We ran SevenNet-0 (machine-learned potential) on InGa2AlO6 (R3, rhombohedral) (remark: without LO-TO splitting) and found that its highest zone-center phonon is 641 cm⁻¹.
When Hf2N2S (P63/mmc, hexagonal) is calculated with DFT-PBE (remark: without LO-TO splitting), the highest zone-center phonon is 626 cm⁻¹.
We ran DFT-PBE on HfZr2Nb2N5 (R3m, rhombohedral) (remark: without LO-TO splitting) and found that its highest zone-center phonon is 520 cm⁻¹.
We ran DFT-PBEsol on CdS (F-43m) (on the lattice of CdSe) (remark: without LO-TO splitting) and found that its highest zone-center phonon is 180 cm⁻¹. In the lab, CdS (F-43m) shows a highest zone-centre phonon of 246 cm⁻¹ (film, 4.1 nm, 100 K, in situ resonant Raman).
When hexagonal close-packed cadmium ((0001) in-plane biaxial strain of +2%) is calculated with DFT (LDA) (remark: without LO-TO splitting), the highest zone-center phonon is 125 cm⁻¹.
We ran PET-MAD-S 1.6 (machine-learned potential) on Au3In3N2P2 (P4mm, tetragonal) (remark: without LO-TO splitting) and found that its highest zone-center phonon is 543 cm⁻¹.
We ran DFT-PBE on zinc-blende GaSb (F-43m) (+1.6% uniaxial strain along [001], other dimensions held) (remark: without LO-TO splitting) and found that its highest zone-center phonon is 214 cm⁻¹. In the lab, unstrained GaSb (zinc blende, F-43m) shows a highest zone-centre phonon of 225.6 cm⁻¹ (Raman scattering).
We ran vdW-DF on Na3LiBr4 (P-43m, cubic) (remark: without LO-TO splitting) and found that its highest zone-center phonon is 281 cm⁻¹.
We ran PBE+D3(BJ) on 4H-silicon carbide (+1% [0001] uniaxial strain) (remark: without LO-TO splitting) and found that its highest zone-center phonon is 900 cm⁻¹. Measurements on unstrained SiC (3-layer polytype, F-43m) find a highest zone-centre phonon of 795 cm⁻¹ (Raman).
We ran GFN1-xTB (tight binding) on a sheet of carbon (C) (remark: without LO-TO splitting) and found that its highest zone-center phonon is 1504 cm⁻¹.
We ran DFT-PBE on wurtzite aluminum nitride (P63mc, hexagonal) ((0001) in-plane biaxial strain of -1%) (remark: without LO-TO splitting) and found that its highest zone-center phonon is 716 cm⁻¹. In the lab, AlN (F-43m) shows a highest zone-centre phonon of 646 cm⁻¹ (film, infrared spectroscopic ellipsometry).
When Ge2Ga2Se5 (P-3m1, trigonal) is calculated with DFT (LDA) (remark: without LO-TO splitting), the highest zone-center phonon is 233 cm⁻¹.
When YAl2N3 (Immm) is calculated with DFT-PBEsol (remark: without LO-TO splitting), the highest zone-center phonon is 652 cm⁻¹.
When 1T-platinum diselenide (P-3m1, trigonal) ((0001)-plane biaxial strain: +2.4%, cell clamped out of plane) is calculated with vdW-DF-C09 (remark: without LO-TO splitting), the highest zone-center phonon is 207 cm⁻¹.
When SbGa2PAs2 (Cm, monoclinic) is calculated with PET-OMAD-S (machine-learned potential) (remark: without LO-TO splitting), the highest zone-center phonon is 342 cm⁻¹.
We ran GFN1-xTB (tight binding) on zinc-blende AlP (F-43m) (-2% biaxial strain in the (110) plane) (remark: without LO-TO splitting) and found that its highest zone-center phonon is 396 cm⁻¹. In the lab, unstrained AlP (zincblende, F-43m) shows a zone-centre TO phonon of 440 cm⁻¹.
We ran PET-MAD-S 1.6 (machine-learned potential) on ZrTaC2 (P4/mmm, tetragonal) (remark: without LO-TO splitting) and found that its highest zone-center phonon is 606 cm⁻¹.
We ran PET-MAD-S 1.6 (machine-learned potential) on MgHgZnS3 (P3m1) (remark: without LO-TO splitting) and found that its highest zone-center phonon is 312 cm⁻¹.
We ran PBE+D4 on As2SeTe2 (R-3m) (remark: without LO-TO splitting) and found that its highest zone-center phonon is 221 cm⁻¹.
We ran PET-OMat-S (machine-learned potential) on Au6STeCl2 (C2) (remark: without LO-TO splitting) and found that its highest zone-center phonon is 256 cm⁻¹.
When α-germanium monosulfide is calculated with DFT (LDA) (remark: without LO-TO splitting), the highest zone-center phonon is 305 cm⁻¹.
When In5Al2Sb7 (R3m, rhombohedral) is calculated with MACE-MPA-0 (machine-learned potential) (remark: without LO-TO splitting), the highest zone-center phonon is 285 cm⁻¹.
When La2F3Br3 (P-6, hexagonal) is calculated with PET-MAD-S 1.6 (machine-learned potential) (remark: without LO-TO splitting), the highest zone-center phonon is 339 cm⁻¹.
When Ge5C (P-62m, hexagonal) is calculated with GFN1-xTB (tight binding) (remark: without LO-TO splitting), the highest zone-center phonon is 791 cm⁻¹.
We ran DFT-PBEsol on a sheet of ScSbSeTe2 (biaxial in-plane strain ε = +4%) (remark: without LO-TO splitting) and found that its highest zone-center phonon is 228 cm⁻¹.
We ran PET-OMat-S (machine-learned potential) on Zr4BNS2 (P-3m1, trigonal) (remark: without LO-TO splitting) and found that its highest zone-center phonon is 567 cm⁻¹.
We ran PET-OMat-S (machine-learned potential) on a sheet of MoTe2 (+2.4% biaxial strain in its plane) (remark: without LO-TO splitting) and found that its highest zone-center phonon is 284 cm⁻¹.
We ran DFT-r2SCAN on L12 AuCu3 (Pm-3m, cubic) (+2% [001] uniaxial strain) (remark: without LO-TO splitting) and found that its highest zone-center phonon is 222 cm⁻¹.
When TiSi (Cmmm) (-2% uniaxial strain along [001]) is calculated with PET-OMAD-S (machine-learned potential) (remark: without LO-TO splitting), the highest zone-center phonon is 383 cm⁻¹.
We ran SevenNet-l3i5 (machine-learned potential) on HfMoCSi (R3m, rhombohedral) (remark: without LO-TO splitting) and found that its highest zone-center phonon is 583 cm⁻¹.
We ran DFT-PBE on a sheet of lead(II) oxide (PbO) (biaxial in-plane strain ε = +0.5%) (remark: without LO-TO splitting) and found that its highest zone-center phonon is 456 cm⁻¹.
We ran PBE+D3(BJ) on WMoSe4 (Pmma, orthorhombic) (remark: without LO-TO splitting) and found that its highest zone-center phonon is 338 cm⁻¹.